{"compound": "CdGa2GeO6", "space_group": "P-3m1, No. 164", "method": "r2SCAN+D3(BJ)", "remark": "without LO-TO splitting", "highest-frequency Γ mode without LO–TO splitting [cm^-1]": 821}
{"compound": "Cs2AgSbCl6 double perovskite", "space_group": "Fm-3m", "lab value": "highest zone-centre phonon = 288 cm⁻¹ (powder, Raman)", "method": "r2SCAN", "remark": "without LO-TO splitting", "highest-frequency Γ mode without LO–TO splitting [cm^-1]": 271}
{"compound": "Sr2CuO3 (strontium copper oxide)", "space_group": "Immm, No. 71", "system": "[001] axis strained uniaxially by -1%", "method": "PET-MAD-S 1.6 (machine-learned potential)", "remark": "without LO-TO splitting", "highest-frequency Γ mode without LO–TO splitting [cm^-1]": 510}
{"compound": "ZrTi5N6", "space_group": "P-3m1", "method": "PET-OMAD-S (machine-learned potential)", "remark": "without LO-TO splitting", "highest-frequency Γ mode without LO–TO splitting [cm^-1]": 616}
{"compound": "RbAlTe2 (rubidium aluminum telluride)", "space_group": "I4/mcm, No. 140", "method": "PBEsol", "remark": "without LO-TO splitting", "highest-frequency Γ mode without LO–TO splitting [cm^-1]": 337}
{"compound": "Be2Zn3Se5 (beryllium zinc selenide)", "space_group": "R3m, No. 160", "method": "r2SCAN", "remark": "without LO-TO splitting", "highest-frequency Γ mode without LO–TO splitting [cm^-1]": 543}
{"compound": "Ba2RuRhGe2 (barium ruthenium rhodium germanide)", "space_group": "P-4m2, No. 115", "system": "[100] axis strained uniaxially by -0.5%", "method": "PBEsol", "remark": "without LO-TO splitting", "highest-frequency Γ mode without LO–TO splitting [cm^-1]": 260}
{"compound": "Ba3MgN2O", "space_group": "P4/mmm", "method": "r2SCAN", "remark": "without LO-TO splitting", "highest-frequency Γ mode without LO–TO splitting [cm^-1]": 660}